Computed values

Calculations on cubic CaVO3 [#221] (at 2.5 GPa) with GGA-PBE yield an electronic density of states near the Fermi level (within about 0.2 eV) of 0.315 states/eV per atom, a near-E_F spin polarization of 12.61 % and a maximum spin magnetic moment on a single atom of 0.293 Bohr magnetons. Calculations on NbN [Fm-3m] with GGA-PBEsol yield an electronic density of states near the Fermi level (within about 0.2 eV) of 0.434 states/eV per atom, a Fermi-surface average of v_F of 8.978 10⁵ m/s, a shear modulus (VRH average) of 135.8 GPa, a modulus of elasticity (Hill average) of 359.1 GPa, a C11 of 713.4 GPa and a C12 of 146.3 GPa. Experimentally, it has a shear modulus of 165 GPa (Voigt average of elastic constants measured by neutron scattering), a Young's modulus of 360 GPa (cubic, 298 K), a C11 of 608 GPa (295 K, neutron scattering) and a C12 of 134 GPa (295 K, neutron scattering). With GGA-PBEsol, we obtain for ZnAuScO4 [R3m] an electronic density of states near the Fermi level (within about 0.2 eV) of 0.262 states/eV per atom. With LDA, we obtain for VNbC2 [P-6m2] (at 5 GPa) an electronic density of states near the Fermi level (within about 0.2 eV) of 0.912 states/eV per atom, a Fermi-surface average of v_F of 2.757 10⁵ m/s and a maximum spin magnetic moment on a single atom of 0.001 Bohr magnetons. With r²SCAN, we obtain for Sc2Hf2Al3 [#191] an electronic density of states near the Fermi level (within about 0.2 eV) of 0.738 states/eV per atom. With LDA, we obtain for Hf3S3Te2Se [#157] (remark: doubtful) an electronic density of states near the Fermi level (within about 0.2 eV) of 0.122 states/eV per atom. Calculations on cubic perovskite calcium ruthenium trioxide with r²SCAN yield an electronic density of states near the Fermi level (within about 0.2 eV) of 0.212 states/eV per atom, a near-E_F spin polarization of -74.78 % and a maximum spin magnetic moment on a single atom of 1.135 Bohr magnetons. Calculations on an atomically thin sheet of MoReS4 (+1.5% biaxial strain in its plane) with r²SCAN+SOC yield an electronic density of states near the Fermi level (within about 0.2 eV) of 0.469 states/eV per atom. With LDA, we obtain for BaHfAg2Sb4 [#99] an electronic density of states near the Fermi level (within about 0.2 eV) of 0.377 states/eV per atom. Calculations on MoGeSi [#123] with MS2 yield an electronic density of states near the Fermi level (within about 0.2 eV) of 0.110 states/eV per atom. With GGA-PBE, we obtain for Zr2MnCoSe2 [#160] (-2% biaxial strain in the (0001) plane) (remark: doubtful) an electronic density of states near the Fermi level (within about 0.2 eV) of 0.047 states/eV per atom. Calculations on Nb2CN [P3m1] with LDA yield an electronic density of states near the Fermi level (within about 0.2 eV) of 0.692 states/eV per atom.